When a Cr_Sn center in L12 Pd3Sn (1 out of 8) is calculated with PBEsol+DMFT, the max. long-lived d moment (PM state) is 4.362 Bohr magnetons and the max. instantaneous d moment is 4.447 Bohr magnetons.

When Ga2AlB2As5 (11-20) in R3m (slab thickness = 7.5 Å) is calculated with HSEsol (remark: doubtful: it includes the strain energy of another functional's geometry), the surface energy σ is 0.63 J/m2.

We ran TM on Zr2V3Ir in P6_3/mmc and found that its density of states within about 0.4 eV of the Fermi energy is 1.031 states/eV per atom.

When a Re_Nb[0] center (site 2 of 2) in Nb2MoReSe8 in Pmm2 (24-atom supercell) is calculated with optB88-vdW, the density of states within about 0.4 eV of the Fermi energy is 0.376 states/eV per atom.

When N substituting for O (site 2 of 5) in TaTi5O12 in C2/m (1 in 24) is calculated with r²SCAN+D3(BJ), the density of states within about 0.4 eV of the Fermi energy is 0.401 states/eV per atom.

We ran r2SCAN meta-GGA on the (101) surface of NbIr in P4/mmm (4.6 Å film) (remark: doubtful: the cells may differ in a second way, such as a distortion that only some of them made, so their differences needn't come from the stated change) and found that its density of states within about 0.2 eV of the Fermi energy is 0.828 states/eV per atom.

We ran r2SCAN meta-GGA on LaCo2AsN (100) in Cmcm (slab thickness = 7.5 Å) and found that its density of states within about 0.2 eV of the Fermi energy is 0.509 states/eV per atom, its spin polarisation of the electronic states near the Fermi level is -38.94 % and its maximum local spin moment is 1.427 Bohr magnetons.

When a 2D slab of Ga2SeS in R3m (1-layer) is calculated with r²SCAN+D3(BJ), the mean nearest-neighbor separation is 2.393 Å, the thickness between the outermost atoms is 4.669 Å and the length of lattice vector a is 3.664 Å.

We ran DFT (PBEsol) on a (11-20)-cut slab of ScPdSi (slab thickness of about 11 Å, surface indexed in the ordered cell) and found that its length of lattice vector a is 6.274 Å, its lattice parameter b is 7.318 Å, its mean nearest-neighbor separation is 2.539 Å and its thickness between the outermost atoms is 8.512 Å.

We ran TM on the (100) surface of Ba2SbSnP in P21/m (22.1 Å film) and found that its ionization potential (IP) is 2.81 eV.

When a H_i[0] center in AgCN4H4 in P-1 (40-atom supercell) is calculated with DD-RSH-CAM (remark: doubtful: differences from other cells or methods may come from unequal k-meshes, smearings or other settings), the maximum local spin moment is 0.285 Bohr magnetons.

When Ca2Rh2In7Sn in Cm (far pair) is calculated with r²SCAN+rVV10 (remark: doubtful: the cell, or its vacuum, may be too small for this result), the pair binding energy (negative = bound) is 0.113 eV.

When NbWMo3 (100) in I4mm (slab thickness = 9.5 Å) is calculated with DFT (PBEsol), the E_vac − EF is 4.08 eV.

When a neutral Sn vacancy (site 2 of 2) in Sn4GeTe5 in C2/m (30-atom cell) is calculated with SCAN, the calculated widest DOS gap near the Fermi level EF is 0.377 eV and the calculated gap between the highest occupied and lowest unoccupied levels is 0.000 eV.

We ran r2SCAN meta-GGA on a Cd_In center in Ba2Zn4InGe3 in P-4m2 (1 out of 4) and found that its energy of substitution is 0.37 eV.

When a V_N[0] center (site 1 of 6) in ScIn2Ga3N6 in Cm (36-atom supercell, referenced to the pure elements) is calculated with DFT (PBEsol), the E_f is 2.26 eV.

We ran HSE06+D3(BJ) on Be2H3BO5 in P1 (remark: doubtful: it includes the strain energy of another functional's geometry) and found that its ΔHf is -2.08 eV per atom.

When Sr2MgZn (110) in P4/mmm (slab thickness = 11.0 Å) is calculated with rev-vdW-DF2, the E_vac − EF is 2.69 eV.

When Ti3AlC in Pm-3m is calculated with HSE06 hybrid DFT, the B0 is 171 GPa. In experiments on it, the bulk modulus is 140.4 GPa (powder).

We ran BEEF-vdW on IrRhAl2 (110) in Fm-3m (slab thickness = 8.4 Å) and found that its E_vac − EF is 5.15 eV.

When an Ar_i[0] center in MnNiSe2 in P-3m1 (36-atom supercell) is calculated with r2SCAN meta-GGA (remark: doubtful), the density of states within about 0.4 eV of the Fermi energy is 0.248 states/eV per atom, the spin polarisation of the electronic states near the Fermi level is 14.78 % and the maximum local spin moment is 4.353 Bohr magnetons.

When MgLa2Co2 (010) in C2/m (slab thickness = 11.4 Å) is calculated with HSE06 hybrid DFT, the E_vac − EF is 3.17 eV.

When a Zr_Sr center in Sr2SnO4 in Cmce (1 out of 8) is calculated with DFT (PBEsol), the energy of substitution is 0.33 eV.

We ran rev-vdW-DF2 on K3LaBr6 (11-20) in R-3 (slab thickness = 16.5 Å) (remark: doubtful: it includes the strain energy of another functional's geometry) and found that its surface energy σ is 0.26 J/m2.

We ran HSE06 hybrid DFT on Pb3Sn2S2Te3 in Cm and found that its calculated minimum direct energy gap is 0.483 eV.

We ran r²SCAN+D3(BJ) on a 2D slab of ZrSn3Se8 in P2/m (1-layer) and found that its cleavage energy is 0.30 J/m2.

We ran DFT (PBEsol) on TaNbGe4 (100) in C2/m (slab thickness = 8.5 Å) and found that its surface energy σ is 1.49 J/m2.

When TiAg2 (10-11) in P6/mmm (slab thickness = 11.1 Å) is calculated with r2SCAN meta-GGA, the density of states within about 0.2 eV of the Fermi energy is 0.864 states/eV per atom.

When SrCuSeF (100) in P4/nmm (slab thickness = 8.0 Å) is calculated with N12-SX, the ionization potential (IP) is 4.22 eV.

When a Sn_Pd center in Pd3Te8 in R-3 (1 out of 9) is calculated with r2SCAN meta-GGA, the density of states within about 0.4 eV of the Fermi energy is 0.532 states/eV per atom.

When a neutral Al-on-Rh antisite (12-fold site) in Rh3Al in P4/mbm (32-atom cell, Al-rich) is calculated with MACE-MPA-0 (machine-learned potential), the E_f is -1.66 eV.

When a Na_Ag center in chalcopyrite AgGaSe2 (1 out of 10) is calculated with HSE06 hybrid DFT, the calculated widest DOS gap near the Fermi level EF is 1.497 eV and the calculated gap between the highest occupied and lowest unoccupied levels is 1.497 eV. As measured, undoped AgGaSe2 (I-42d) has a band gap of 1.76 eV (powder, room-temperature reflectance).